DFT results

B-ditantalum pentoxide in No. 15 (ε_biax = -1% in the (100) plane) was studied in DFT-r2SCAN, where its calculated smallest valence-to-conduction band gap at the same k-point equals 3.807 eV. In experiments on unstrained Ta2O5 (Amm2), the band gap is 4.0 eV (powder, diffuse reflectance). tetragonal ordered Mg₀.₆Hg₀.₄S in No. 119 was studied in DFT-r2SCAN, where its calculated smallest valence-to-conduction band gap at the same k-point equals 1.371 eV. Within HSE06+D3, monoclinic benzene (C₆H₆) in No. 14 (pressure: 3 GPa) is found to have a calculated smallest valence-to-conduction band gap at the same k-point of 5.179 eV. Within DFT-HSE06, monoclinic ordered LiIn₀.₅Ga₀.₅SeTe in No. 5 is found to have a calculated smallest valence-to-conduction band gap at the same k-point of 2.593 eV. Within DFT-HSE06, K2AgAuO2 in C2/m is found to have a calculated smallest valence-to-conduction band gap at the same k-point of 2.907 eV and a directionally averaged hole effective mass (harmonic mean) of 0.954 m0. Within DFT-HSE06, Sr2Al3GaSe8 in Pm is found to have a calculated smallest valence-to-conduction band gap at the same k-point of 3.765 eV. Within DFT-HSE06, rhombohedral Al₆Si₅ in No. 167 (uniaxial [0001] strain of +1%) is found to have a calculated smallest valence-to-conduction band gap at the same k-point of 1.311 eV, a directionally averaged hole effective mass (harmonic mean) of 0.353 m0, an E_strained − E_unstrained of 0.950 meV atom⁻¹ and a uniaxial stress (+ tensile, − compressive) of 1.617 GPa. triclinic GaSbO₄ (gallium antimonate) in No. 1 was studied in DFT-HSE06, where its calculated smallest valence-to-conduction band gap at the same k-point equals 2.136 eV. Within r2SCAN0, Ru2As2TeSe in P-1 (at 6 GPa) is found to have a calculated smallest valence-to-conduction band gap at the same k-point of 2.687 eV. Pb2SnMgTe4 in C2/m was studied in DFT-PBEsol, where its calculated smallest valence-to-conduction band gap at the same k-point equals 0.597 eV. Within r2SCANh, tetragonal ordered Mg₀.₂₅Cd₀.₂₅Zn₀.₅S in No. 121 (ε_biax = +0.75% in the (001) plane) is found to have a calculated smallest valence-to-conduction band gap at the same k-point of 3.177 eV. Within DFT-HSE06, trigonal Ba₂ZnO₃ in No. 164 is found to have a calculated smallest valence-to-conduction band gap at the same k-point of 3.754 eV and a directionally averaged hole effective mass (harmonic mean) of 0.918 m0.